With RPBE, we obtain for tetragonal Al2Ir (P4/mmm, tetragonal) (+1.5% uniaxial strain parallel to [110]) a N(E) within ~0.2 eV of EF of 0.315 states/eV per atom, an avg. Fermi velocity vF of 8.571 10⁵ m/s, an energy relative to the unstrained structure of 1.246 meV per atom and a uniaxial stress (+ tensile, − compressive) of 1.539 GPa.
With PBEsol, we obtain for rhombohedral Pb2CGe (R3m, rhombohedral) a volume per atom of 21.2 Å³/atom.
Calculations on rhombohedral NiPtSi4 (R-3m, rhombohedral) (at 2.5 gigapascals) with r2SCAN yield a N(E) within ~0.2 eV of EF of 0.297 states/eV per atom.
With PBEsol, we obtain for monoclinic AlGaIn2P4 (Cm, monoclinic) (-1% (001) biaxial strain) an energy relative to the unstrained structure of 1.851 meV per atom and a mean biaxial stress (tension positive) of -1.319 GPa.
Calculations on AuLi (P63/mmc) with PBEsol yield a computed band gap Eg of 0.00 eV.
With LDA, we obtain for TiSiC2 (P3m1) (+2% biaxial strain in the (0001) plane, other dimensions held) a computed band gap Eg of 1.08 eV.
With PBE, we obtain for cubic AlN (Fm-3m, cubic) a G_Hill of 224.8 GPa, an isotropic Young's modulus in the Voigt–Reuss–Hill (VRH) scheme of 520.0 GPa, an elastic constant C11 of 433.2 GPa, an elastic constant C12 of 161.8 GPa and an elastic constant C44 of 315.2 GPa. As measured, AlN (P63mc) has a shear modulus of 137 GPa (ceramic, 298 K). As measured, AlN (hexagonal, P63mc) has a Young's modulus of 350 GPa (ceramic).
With PBEsol, we obtain for tetragonal AlZnTi6C2 (P4/mmm, tetragonal) a lowest q = 0 optical phonon frequency ν_opt (minus sign if imaginary) of 144.2 cm^-1.
With PBE, we obtain for hexagonal Cd5Cu5Sr2 (P-6m2, hexagonal) a ρ_calc of 6.888 g/cm^3, a mean distance to the closest neighbouring atom of 2.748 Å, a cell length a of 5.866 Å, a c-axis lattice parameter of 8.536 Å and a Cu-site bond distance averaged over the first neighbor shell of 2.720 Å.
Calculations on trigonal LuYO3 (P3m1, trigonal) with PBEsol yield a cell length a of 3.583 Å, a c-axis lattice parameter of 5.716 Å, a ρ_calc of 8.148 g/cm^3 and a mean distance to the closest neighbouring atom of 2.223 Å.
With PBE, we obtain for NaH (Fm-3m) a volume per atom of 14.1 Å³/atom. As measured, it has a volume of 14.53 Å³/atom (diffraction).
With LDA, we obtain for rhombohedral CoTi (R-3m, rhombohedral) (remark: doubtful: it includes the strain energy of another functional's geometry) a relative energy E_rel (reference: P-6m2 structure) of -51.25 meV per atom.